Simulation summary

1. MoLiSe₂ [P-1]: r²SCAN+rVV10 bulk modulus 75 GPa
2. CuTe [R3m]: r²SCAN+rVV10 bulk modulus 37 GPa
3. SnSr₂O₄ [Pbam]: r2SCAN bulk modulus 116 GPa; vs observed: SnSr2O4 (I4/mmm): bulk modulus 122 GPa (powder, synchrotron XRD in a diamond anvil cell)
4. Nb₆Si₂O₁₁ [R-3m]: r2SCAN bulk modulus 145 GPa
5. Ag3Mg7Al2Te12 [I-42m]: r2SCAN bulk modulus 40 GPa
6. GaNaSi₂O₆ [Pbca]: r2SCAN bulk modulus 135 GPa; vs observed: GaNaSi2O6 (clinopyroxene, C2/c): bulk modulus 122 GPa (300 K)
7. Co₂O₃ [C2/m]: r²SCAN+U bulk modulus 145 GPa
8. Sr4Au7 [P2/m]: r²SCAN+rVV10 bulk modulus 50 GPa
9. Al₁₆Gd₁₂Si₃O₄₈ [R3]: r2SCAN bulk modulus 172 GPa
10. BiTlCs₂S₃ [P-1]: r²SCAN+rVV10 bulk modulus 13 GPa
11. Os₃Se₈ [R-3]: r2SCAN bulk modulus 99 GPa
12. DyICl₂ [C2/m]: r²SCAN+rVV10 bulk modulus 14 GPa
13. Co₄MnGe₆ [I-42m]: r2SCAN bulk modulus 146 GPa
14. SnSi₉ [P2/c]: r2SCAN bulk modulus 89 GPa
15. HfYN₂ [R-3m]: PBEsol bulk modulus 226 GPa
16. CdGeO3 perovskite [Pnma]: r2SCAN bulk modulus 216 GPa